Task: estimate the DFT (PBE) result for Mg2LiSc3In2 (P-4m2).
Answer: density 3.987 g/cm³, mean distance to the nearest neighbour 3.025 Å, lattice constant a 4.962 Å, lattice constant c 7.106 Å and mean distance from the Sc site to its 8 nearest neighbours 3.068 Å

Q: What does DFT (PBEsol) give for monoclinic TaNbC (P2/m)?
A: The density of states within about 0.2 eV of the Fermi level is 0.314 states/eV per atom.

Task: estimate the DFT (PBEsol) result for cubic Cs$_{2}$SnBr$_{6}$.
Answer: Poisson's ratio (Hill average) 0.266, longitudinal speed of sound in a polycrystal 2.058 km/s, transverse speed of sound in a polycrystal 1.162 km/s and elastic Debye temperature 117.6 K

Q: What does rVV10 give for Ge2Y2Te5 (P-3m1) (-0.75% biaxial strain in the (0001) plane)?
A: The volume is 31.9 Å³/atom.

Q: What does PBE+D3(BJ) give for monoclinic GaTaSe$_{4}$ (P2/m) (uniaxial strain ∥ [001]: +1.5%)?
A: The density of states within about 0.2 eV of the Fermi level is 0.302 states/eV per atom, the energy relative to the unstrained cell is 1.229 meV/atom and the uniaxial stress, positive in tension is 1.222 GPa.

Task: estimate the DFT (PBEsol) result for GeSiO4 (C2221).
Answer: lowest optical phonon at the zone centre (negative if imaginary) 61.99 cm⁻¹, mean electronic relative permittivity 2.580 and long-wavelength refractive index (mean over directions) 1.606

Task: estimate the r2SCAN+D4 result for monoclinic Ga$_{2}$NAs (Cm) ((001) plane strained biaxially by +0.5%).
Answer: calculated band gap 0.00 eV

Task: estimate the SevenNet-l3i5 (machine-learned potential) result for orthorhombic Cu$_{2}$FeSnS$_{4}$ (Fmm2) ((001) plane strained biaxially by +1.5%).
Answer: volume 20.2 Å³/atom
As measured, unstrained Cu2FeSnS4 (P-42m) has a volume of 19.84 Å³/atom (diffraction).

Task: estimate the DFT (PBE) result for monoclinic Ti$_{2}$NbCo$_{4}$Al$_{5}$ (Pm) ((100) plane strained biaxially by -1.5%).
Answer: density of states within about 0.4 eV of the Fermi level 0.773 states/eV per atom

Task: estimate the DFT (PBE) result for CoSbS (P213).
Answer: volume 16.6 Å³/atom
In experiments on CoSbS (Pmn21), the volume is 17.15 Å³/atom (diffraction).

Q: What does r2SCAN meta-GGA give for orthorhombic CuMnTiO$_{4}$ (Imma)?
A: The calculated gap between filled and empty bands at the mesh's k-points, which can be wider than the band gap (0 if under 0.1 eV) is 0.17 eV.

Task: estimate the HSE06 hybrid DFT result for Cd₂Zn₂SeSTe₂ (P3m1, No. 156).
Answer: calculated band gap 1.65 eV

Task: estimate the PET-OMAD-S+D3(BJ) (machine-learned potential) result for tetragonal Ti$_{2}$ZrSnO$_{8}$ (I$\bar{4}$) (under uniaxial strain of +2.4% in the [001] direction, other dimensions fixed).
Answer: energy relative to the unstrained cell 4.645 meV/atom and uniaxial stress, positive in tension 5.673 GPa

Q: What does PET-MAD-S 1.6 (machine-learned potential) give for orthorhombic Zr$_{2}$NiZnGe$_{2}$ (Immm) ((010) plane strained biaxially by -0.8%)?
A: The volume is 16.2 Å³/atom.

Q: What does SevenNet-0 (machine-learned potential) give for trigonal CdZnO$_{2}$ (P3m1)?
A: The formation energy is -1.21 eV/atom.

Q: What does DFT (PBE) give for Al3Ge2 (P4/mbm) (remark: doubtful: it relaxed to a cell whose proportions differ from the given one's by over 8%)?
A: The volume is 18.3 Å³/atom.

Task: estimate the r2SCAN meta-GGA result for rhombohedral Zn$_{7}$S$_{4}$Se$_{3}$ (R3m) ((0001) plane strained biaxially by +1.6%).
Answer: strain normal to the (0001) plane -0.927 %

Task: estimate the DFT (PBE) result for damiaoite (PtIn$_{2}$).
Answer: lattice constant a 6.460 Å, density 10.46 g/cm³ and mean distance to the nearest neighbour 2.797 Å
Experiment gives it a = 6.353 Å (fluorite) and a density of 10.94 g/cm³ (damiaoite).

Q: What does PBE+U give for monoclinic NaCr$_{2}$F$_{7}$ (C2/c)?
A: The lattice constant a is 18.82 Å, the lattice constant b is 5.010 Å, the lattice constant c is 5.512 Å and the β of the conventional cell is 94.00 °.

Q: What does DFT (PBE) give for cubic BeO (F$\bar{4}$3m)?
A: The volume is 7.0 Å³/atom.
Measurements on BeO (P63mc) find a volume of 6.90 Å³/atom (diffraction).

Task: estimate the DFT (PBE) result for tetragonal Ba$_{3}$V$_{2}$O$_{7}$ (I4/mmm) (at the lattice parameters of Ba$_{3}$Zr$_{2}$O$_{7}$) (remark: doubtful).
Answer: largest spin moment on one atom 0.757 μB

Q: What does HSE06 hybrid DFT give for cubic Cs$_{2}$KBiCl$_{6}$ (Fm$\bar{3}$m)?
A: The calculated smallest direct gap is 5.004 eV.
In experiments on Cs2KBiCl6 (Fm-3m), the optical gap is 3.35 eV (powder, diffuse reflectance).

Q: What does r2SCAN meta-GGA give for ReW$_2$TaS$_8$ (P2/m, monoclinic)?
A: The density of states within about 0.4 eV of the Fermi level is 0.493 states/eV per atom.

Q: What does DFT (PBE) give for orthorhombic In$_{2}$Al$_{3}$AsSb$_{4}$ (Imm2) (at the lattice parameters of Ga$_{2}$Al$_{3}$AsSb$_{4}$)?
A: The calculated band gap is 0.70 eV.

Task: estimate the r2SCAN meta-GGA result for L10 PtFe (pressure: 6 GPa).
Answer: density of states within about 0.4 eV of the Fermi level 0.677 states/eV per atom and largest spin moment on one atom 3.210 μB
Experiment gives PtFe (P4/mmm) an ordered moment of 2.8 μB (for Fe, by neutron diffraction, on a bulk sample).

Q: What does revPBE give for Co3NiSi8 (Cmmm) (+4.5% uniaxial strain along [100])?
A: The density of states within about 0.4 eV of the Fermi level is 0.287 states/eV per atom.

Task: estimate the r2SCAN+SOC result for tetragonal WRuN (P4/nmm) (uniaxial strain ∥ [100]: +2.4%) (remark: doubtful).
Answer: energy relative to the unstrained cell 9.770 meV/atom

Task: estimate the DFT (PBE) result for monoclinic CuPt$_{2}$FeO$_{4}$ (C2/m) ((010) plane strained biaxially by +1.5%).
Answer: calculated band gap 0.00 eV

Q: What does DFT (PBE) give for tetragonal Ca$_{3}$CrReSe$_{7}$ (I4mm) (remark: doubtful: it includes the strain energy of another functional's geometry)?
A: The formation energy is -0.80 eV/atom.

Q: What does PET-OMat-S (machine-learned potential) give for monoclinic Cd$_{4}$Sb$_{6}$ICl (C2)?
A: The lowest optical phonon at the zone centre (negative if imaginary) is 24.42 cm⁻¹.

Q: What does PET-OMat-S (machine-learned potential) give for Nb$_2$WHfSi$_4$ (Pm, monoclinic)?
A: The formation energy is -0.48 eV/atom.

Q: What does DFT (PBE) give for a two-dimensional (2D) nanosheet of MoSe$_{2}$ (remark: without LO-TO splitting)?
A: The highest zone-center phonon frequency is 343 cm-1.